Calculated properties

compound	space group	case	theory	remark	atomic volume [Å^3/atom]	experiment
Cs3BO3	P63/m	-	DFT-LDA	-	26.8	-
orthorhombic SrCaCuGa	No. 38	-	GGA-PBEsol	-	26.7	-
tetragonal AuAg3	No. 139	-	EAM (force field)	-	16.8	-
rhombohedral GaAuBi2	No. 160	-	optB88-vdW	-	34.1	-
tetragonal Ga2AlP2Sb	No. 119	at a pressure of 4.5 GPa	PET-OMat-S (machine-learned potential)	-	22.2	-
orthorhombic MoIr5	No. 65	at a pressure of 8 GPa	r²SCAN	-	14.1	-
orthorhombic Cu2ZnSiS4	-	(001)-plane biaxial strain: +1.5%	PET-MAD-S 1.6 (machine-learned potential)	-	18.3	unstrained Cu2ZnSiS4 (Pmn21): volume 18.26 Å³/atom (296 K, diffraction)
RbFeIrAs2	I-4m2	-	DFT-LDA	doubtful	20.1	-
monoclinic Rb2LaBiSe4	No. 10	-	WC	-	32.6	-
tetragonal CaAg5Ga	No. 119	-	DFT-LDA	-	17.8	-
pyrite-type CdO2	-	-	HSE	-	12.5	-
NaBiZr2O6	Imm2	-	r²SCAN+D3(BJ)-ATM	-	13.3	-
tetragonal Li2MgGeTe4	No. 82	-	DFT-LDA	-	30.1	-
tetragonal Sc4AsS4	No. 87	-	SevenNet-0 (machine-learned potential)	-	20.5	-
Ti2HfC3	Immm	-	r²SCAN	-	11.0	-
FrLuSe2	P63/mmc	-	r²SCAN+SOC	-	31.9	-
trigonal ordered Si0.5Ge0.5	No. 156	(0001)-plane biaxial strain: +4.5%	GFN1-xTB (tight binding)	-	24.8	-
TaPt2Se4Te2	C2/m	-	rVV10	-	25.2	-
Ag2HgGeTe4	I-4	+1.5% biaxial strain in the (001) plane	HSE	-	32.7	-
6H-SiC	No. 186	at a pressure of 2.5 GPa	Tersoff (force field)	-	9.7	SiC (6-layer polytype, P63mc) at ambient pressure: volume 10.36 Å³/atom (diffraction)
trigonal Rh3Zn2Sb	No. 164	-	r²SCAN	-	14.5	-
monoclinic ZrWMoN2	No. 9	-	r²SCAN	-	12.2	-
ZnCd5Se2Te4	P3m1	-	PET-OMat-S (machine-learned potential)	-	33.0	-
rhombohedral ordered SnS0.25Te0.75	No. 166	-1% axial strain in the [11-20] direction	r²SCAN	-	30.1	-